First-principles data

Within SCAN, a monoclinic As3Ga5Sb2(010) slab (Cm, monoclinic) (thickness t = 6.3 Å) is found to have a calculated electronic band gap of 0.35 eV. As measured, GaAs0.6Sb0.4 (alloy, F-43m) has a band gap of 0.95 eV (298 K, E0 transition; flash-evaporated films and bulk samples, optical measurement). A neutral N vacancy (next to 1 In, 1 Sc and 4 Y) in YSc2InN4 (P4mm) (32-atom cell) was studied in PBE, where its mean radial displacement of the defect's first coordination shell (positive outward) equals 0.034 Å and its maximum host-atom displacement equals 0.141 Å. a tetragonal Mg2N4SiSn(100) slab (I-4, tetragonal) (thickness t = 11.8 Å) was studied in LDA (remark: doubtful: it includes the strain energy of another functional's geometry), where its surface formation energy equals 3.14 J m⁻². Within PET-OMat-S (machine-learned potential), a neutral nitrogen vacancy (site 2 of 4) in orthorhombic AlInN4Sc2 (Pmm2, orthorhombic) (-1.6% biaxial strain in the (001) plane of the ordered structure, 32-atom supercell, referenced to the pure elements) is found to have a defect formation enthalpy ΔH_f of 2.12 eV. a β-germanium(IV) nitride(0001) slab (P6_3/m, hexagonal) (thickness t = 4.7 Å) was studied in PBE, where its surface formation energy equals 2.00 J m⁻². tetragonal ZrSiSe (zirconium silicon selenide) (P4/nmm, tetragonal) was studied in PET-OMAD-S+D3(BJ) (machine-learned potential), where its atomic volume equals 17.3 Å³/atom. In experiments on it, the volume is 18.30 Å³/atom (diffraction). The (11-20) surface of MgCdZn2S4 (R3m) (9.8 Å film) was studied in PBEsol, where its valence band maximum below the vacuum level equals 6.03 eV. Within PBE, a neutral molybdenum vacancy in tetragonal GeMoSi3W (P4mm, tetragonal) (24-atom cell, μ_i = μ_i(pure element)) is found to have a defect formation enthalpy ΔH_f of 3.27 eV. Within PBE, a B2 ruthenium aluminide(110) slab (Pm-3m, cubic) (thickness t = 12.6 Å) is found to have an E_vac − E_F of 4.84 eV. Within r2SCAN, FeB-type titanium monosilicide is found to have an a-axis lattice constant of 6.511 Å, a b lattice parameter of 3.633 Å, a lattice constant c of 4.991 Å, a volumetric mass density of 4.273 g/cm³, a ⟨d_NN⟩ of 2.477 Å and a minimum interatomic distance of 2.390 Å. Measurements on it find a = 6.55, b = 3.64, c = 4.99 Å (published cell of synthetic TiSi, on the paper's own axes) and a density of 4.34 g/cm³ (FeB type). Within r2SCAN, a substitutional tin impurity at the antimony site in tetragonal As2In3Sb (I-4m2, tetragonal) (1 out of 5) is found to have a substitutional energy of 1.09 eV. hcp platinum was studied in PBE, where its atomic volume equals 15.7 Å³/atom. In the lab, Pt (Fm-3m) shows a volume of 15.08 Å³/atom (diffraction). Within EAM (force field), hcp elemental silver is found to have an atomic volume of 17.2 Å³/atom. In the lab, it shows a volume of 17.81 Å³/atom (diffraction). Within PBE, tetragonal GeTiY (P4/nmm, tetragonal) is found to have an electronic DOS in a window of about ±0.4 eV centered on the Fermi energy of 1.047 states/eV per atom. A substitutional zinc impurity at the aluminum site (site 3 of 5) in trigonal Al5As3GaP3 (P3m1, trigonal) (1 out of 20) was studied in PET-OMat-S (machine-learned potential), where its substitutional energy equals 1.00 eV. Within PBEsol, a substitutional silicon impurity at the nitrogen site (next to 3 Al and 1 In) in trigonal AlInN2 (P3m1, trigonal) (with 12.5% silicon and +1.6% equibiaxial strain parallel to (0001) in the ordered crystal's frame) (remark: doubtful) is found to have a net spin magnetisation per cell of 0.215 Bohr magnetons and a largest local spin magnetic moment μ_spin of 0.043 Bohr magnetons. A neutral O vacancy in ScInO3 (R3c) (40-atom cell, from the pure elements) was studied in PBEsol, where its defect formation enthalpy ΔH_f equals 4.51 eV. An atomically thin sheet of trigonal Pt2SSe2Te (P3m1, trigonal) (thickness 1 layer) was studied in PBE+D3(BJ) (remark: doubtful), where its electron affinity (EA) equals 4.57 eV. Within PBEsol, a neutral silicon vacancy (site 2 of 3) in monoclinic Ge3Si5 (C2/c, monoclinic) (Si-rich case, periodic cell with 32 atoms) (remark: doubtful: it includes the strain energy of another functional's geometry) is found to have a defect formation enthalpy ΔH_f of 3.17 eV. SnGe2N4 (P21/m) was studied in PBE (remark: doubtful: it includes the strain energy of another functional's geometry), where its mixing energy relative to Ge3N4 and Sn3N4 in the P63/m structure equals 35.65 meV/atom. Within rev-vdW-DF2, a substitutional indium impurity at the zinc site in ilmenite-type zinc metastannate (dopant: In, 25%) is found to have a calculated largest gap near E_F of 0.917 eV and a calculated HOMO-LUMO gap of 0.000 eV. Experimentally, undoped ZnSnO3 (R-3) has an optical gap of 3.7 eV (at an unstated temperature, by optical absorption). Within BLYP, 4H-silicon carbide (remark: doubtful: it includes the strain energy of another functional's geometry) is found to have a formation energy of -0.27 eV/atom. Experimentally, SiC (P63mc) has a formation enthalpy of -66.6 kJ/mol (4H). A neutral bromine vacancy in vacancy-ordered double perovskite rubidium hexabromotellurate (36-atom supercell) was studied in r2SCAN, where its mean radial displacement of the defect's first coordination shell (positive outward) equals -0.290 Å and its maximum host-atom displacement equals 0.290 Å. Within PBE, a substitutional tin impurity at the copper site in rhombohedral CuLiO6Os2 (R32, rhombohedral) (1 out of 4) is found to have an electronic DOS in a window of about ±0.4 eV centered on the Fermi energy of 0.613 states/eV per atom.